Calculated properties

Calculations on NaCl-type ThS with DFT-r2SCAN yield an electrical resistivity at 300 K of 11.4 uOhm cm. In the lab, it shows a resistivity of 20 μΩ cm (polycrystal, 295 K, approximate value).
With DFT-r2SCAN, we obtain for LaI$_{2}$ in I4/mmm, tetragonal an electrical resistivity at 300 K of 65.9 uOhm cm. As measured, it has a resistivity of 64 μΩ cm (polycrystal, 298 K, AC potential drop).
With DFT-PBEsol, we obtain for LaNi$_{2}$Rh$_{2}$Si in Cmmm, orthorhombic an electrical resistivity at 300 K of 19.1 uOhm cm.
Calculations on BaCu in P6$_{3}$/mmc, hexagonal with DFT-PBEsol yield an electrical resistivity at 300 K of 25.8 uOhm cm.
With DFT-PBEsol, we obtain for MgRh$_{2}$Tl in Fm$\bar{3}$m, cubic an electrical resistivity at 300 K of 5.3 uOhm cm.
With DFT-r2SCAN, we obtain for LuAg$_{2}$In in Fm$\bar{3}$m, cubic an electrical resistivity at 300 K of 18.1 uOhm cm.
With DFT-r2SCAN, we obtain for KCaPd$_{2}$H$_{4}$ in P4/mmm, tetragonal an electrical resistivity at 300 K of 6.0 uOhm cm.
Calculations on CuS in Amm2, orthorhombic with DFT-PBEsol yield an electrical resistivity at 300 K of 31.5 uOhm cm.